Calculated properties

[HSEsol] Np2Ni2In intermetallic (P4/mbm), Sn dopant on an In site, sublattice concentration 1/6 (remark: not the ground state): density of states within about 0.4 eV of the Fermi level = 0.535 states/eV per atom, spin polarisation near the Fermi level = 15.11 %, net spin moment of the cell = 47.23 μB, largest spin moment on one atom = 3.540 μB
[r2SCAN+rVV10] scandium hafnium manganese telluride (Sc3Hf3MnTe2) (P-62m): net moment = 0.33 μB/atom
[PBEsol+D3] beta-Si3N4 (remark: doubtful: it includes the strain energy of another functional's geometry): energy of formation = -1.23 eV/atom; vs measured: formation enthalpy -828 kJ/mol, or -1.226 eV/atom (powder, 298.15 K, fluorine combustion calorimetry)
[r2SCAN meta-GGA] Ru2Co3Cu5 intermetallic (P-6m2): density of states within about 0.4 eV of the Fermi level = 0.678 states/eV per atom, spin polarisation near the Fermi level = -9.39 %, largest spin moment on one atom = 1.825 μB
[GGA-PBEsol] HfZr2Se3Te3, As substituting for Te (site 3 of 3) in a sheet, 1 in 9: density of states within about 0.4 eV of the Fermi level = 0.215 states/eV per atom
[HSE06 hybrid DFT] MnAl (P4/mmm), Ga substituting for Al, 10% Ga: density of states within about 0.4 eV of the Fermi level = 0.392 states/eV per atom, spin polarisation near the Fermi level = -38.10 %, net spin moment of the cell = 36.58 μB, largest spin moment on one atom = 3.927 μB
[vdW-DF3-opt1] strontium lead telluride (Sr5PbTe6) (P-31m) (remark: doubtful: it includes the strain energy of another functional's geometry): energy of mixing from SrTe and PbTe in the P63/mmc structure = 3.871 meV/atom
[r2SCAN meta-GGA] VMnGa intermetallic (I4mm), neutral vanadium vacancy defect, 27-atom supercell, elemental reference states: defect formation energy = 1.77 eV
[PET-OMAD-S (machine-learned potential)] MgTaIr2 (P4/mmm): volume = 15.4 Å³/atom
[GGA-PBEsol] Cu4Sc2Lu2O4Se3S (I4mm): volume = 14.6 Å³/atom
[GAM] Sn3Ge8Si (Cm), neutral Sn self-interstitial, 36-atom supercell, elemental reference states (remark: doubtful: it includes the strain energy of another functional's geometry): defect formation energy = 3.05 eV
[HSE06 hybrid DFT] La2TeH4 (R-3m), neutral La vacancy defect, 49-atom supercell: theoretical widest gap near the Fermi level = 2.413 eV, theoretical gap between filled and empty levels = 0.000 eV
[PET-OMat-S (machine-learned potential)] Ti6WIr5 intermetallic (Cmmm): energy of formation = -0.77 eV/atom
[r2SCAN meta-GGA] vanadium aluminum carbide (V2AlC) (R3m), (11-20) face, 5.8 Å thick layer: mean distance to the nearest neighbour = 2.127 Å, distance between the film's outermost nuclei = 4.566 Å, shortest distance between two atoms = 1.953 Å
[GGA-PBEsol] lanthanum thallium telluride (LaTl5Te4) (C2/m), (010) face, 4.6 Å thick layer: theoretical smallest direct gap = 1.328 eV
[GGA-PBEsol] potassium hafnium tantalum oxide (K2HfTaO6) (Fm-3m), La dopant on a K site, sublattice concentration 1/8: density of states within about 0.4 eV of the Fermi level = 0.371 states/eV per atom
[DFT-LDA] indium sulfide (In5S8) (I-4m2), Cd dopant on an In site (4-fold site), sublattice concentration 1/10 (remark: doubtful: it includes the strain energy of another functional's geometry): substitution energy = 1.12 eV
[SevenNet-l3i5+D3(BJ) (machine-learned potential)] Zr4S3OH4Br4 (R3m): shear modulus (Hill average) = 18.40 GPa, Young's modulus (Hill average) = 49.00 GPa, elastic constant C11 = 160.2 GPa, elastic constant C12 = 86.73 GPa, elastic constant C13 = 11.80 GPa, elastic constant C33 = 37.45 GPa
[TM] SrAu3Ga2 intermetallic (P6/mmm) (remark: doubtful): density of states within about 0.4 eV of the Fermi level = 0.447 states/eV per atom
[SevenNet-l3i5 (machine-learned potential)] TiCu3Ni2 intermetallic (R3m): energy of formation = -0.14 eV/atom
[PET-OMat-S (machine-learned potential)] ScVAu4 intermetallic (P4/mmm): shear modulus (Hill average) = 45.37 GPa, Young's modulus (Hill average) = 120.5 GPa, elastic constant C11 = 136.6 GPa, elastic constant C12 = 113.1 GPa, elastic constant C13 = 86.33 GPa, elastic constant C33 = 215.7 GPa
[PET-OMAD-S (machine-learned potential)] SnSi4C3Ge2 (P3m1), neutral antisite Si on the Ge sublattice (site 2 of 2), 30-atom supercell, elemental reference states: defect formation energy = -0.22 eV
[vdW-DF-cx] MoPt3Pd3 intermetallic (P6_3/m), (0001) face, 11.2 Å thick layer: density of states within about 0.2 eV of the Fermi level = 0.886 states/eV per atom
[PBEsol+DMFT] VSnPt2Se8 (C2/m): largest lasting moment of a d shell in the paramagnet = 1.737 μB, largest instantaneous moment of a d shell = 2.308 μB, mass enhancement of the quasiparticles = 2.566
[GGA-PBEsol] Nb4Rh (R-3m), (11-20) surface, 9.1 Å film: density of states within about 0.2 eV of the Fermi level = 1.051 states/eV per atom
[MACE-MPA-0 (machine-learned potential)] TiCoPtAl intermetallic (I-4m2): volume = 13.9 Å³/atom
[r2SCAN meta-GGA] niobium sulfide (Nb3S4) (P6_3/m), Ti dopant on a Nb site, sublattice concentration 1/12: lattice constant a = 9.668 Å, lattice constant c = 3.381 Å, mean distance from the doped site to its 8 nearest neighbours = 2.648 Å, change in volume per atom = 0.334 %
[r2SCAN+D3(BJ)] zinc-blende MgS, neutral Mg vacancy defect, 54-atom supercell, Mg-rich conditions (remark: doubtful: it includes the strain energy of another functional's geometry): defect formation energy = 6.77 eV
[r2SCAN meta-GGA] Ruddlesden-Popper SnBa2O4 (I4/mmm), Re dopant on a Sn site, sublattice concentration 1/5: lattice constant a = 4.143 Å, lattice constant c = 13.31 Å, mean distance from the doped site to its 6 nearest neighbours = 2.044 Å, change in volume per atom = -0.811 %
[mBEEF] AuK2IBr4 (C2/m) (remark: doubtful): hole mass (harmonic mean over directions) = 0.286 m_e
[r2SCAN+rVV10] V5Cr intermetallic (P6_3/mmc), (10-10) face, 4.3 Å thick layer: work function = 4.27 eV
[GGA-PBEsol] AlGaBAs3 (Pm), Se dopant on an As site (site 6 of 6), sublattice concentration 1/24 (remark: doubtful): mean distance from the doped site to its 2 nearest neighbours = 2.222 Å